Within HSE06, C12H18N4NiO3 in P-1 is found to have a calculated least direct gap of 3.23 eV and a calculated band gap with spin-orbit coupling of 3.22 eV.
La2GeI2 in R-3m was studied in HSE06, where its calculated least direct gap equals 0.76 eV, its calculated band gap with spin-orbit coupling equals 0.60 eV and its calculated least direct gap with spin-orbit coupling equals 0.74 eV.
Within HSE06, Rb2CoAgH6 in P-3m1 is found to have a calculated least direct gap of 3.56 eV and a calculated band gap with spin-orbit coupling of 3.55 eV.
LiHCl2 in Cm was studied in HSE06, where its calculated least direct gap equals 7.20 eV and its calculated band gap with spin-orbit coupling equals 7.18 eV.
K3USb3Se8 in R-3m was studied in HSE06, where its calculated least direct gap equals 1.69 eV.
KGdBeF6 in P2_1/m was studied in HSE06, where its calculated least direct gap equals 9.73 eV.
MgS2O7 in P-1 was studied in HSE06, where its calculated least direct gap equals 7.87 eV and its calculated band gap with spin-orbit coupling equals 7.87 eV.
Na2PdIn2O6 in C2/m was studied in HSE06, where its calculated least direct gap equals 3.66 eV and its calculated band gap with spin-orbit coupling equals 3.59 eV.
Within HSE06, AlH3 in Cmcm is found to have a calculated least direct gap of 4.49 eV and a calculated band gap with spin-orbit coupling of 4.06 eV. In experiments on AlH3 (R-3c), the optical gap is 3.72 eV (powder, UV-vis diffuse reflectance absorption edge).
Within HSE06, C16H10FNOS in P-1 is found to have a calculated least direct gap of 3.33 eV and a calculated band gap with spin-orbit coupling of 3.20 eV.
TiAs2O7 in P2_1/c was studied in HSE06, where its calculated least direct gap equals 4.80 eV and its calculated band gap with spin-orbit coupling equals 4.77 eV.
Within r2SCAN, Rb2In2SnO6 in C2/m is found to have a calculated least direct gap of 2.93 eV and a calculated band gap with spin-orbit coupling of 2.86 eV.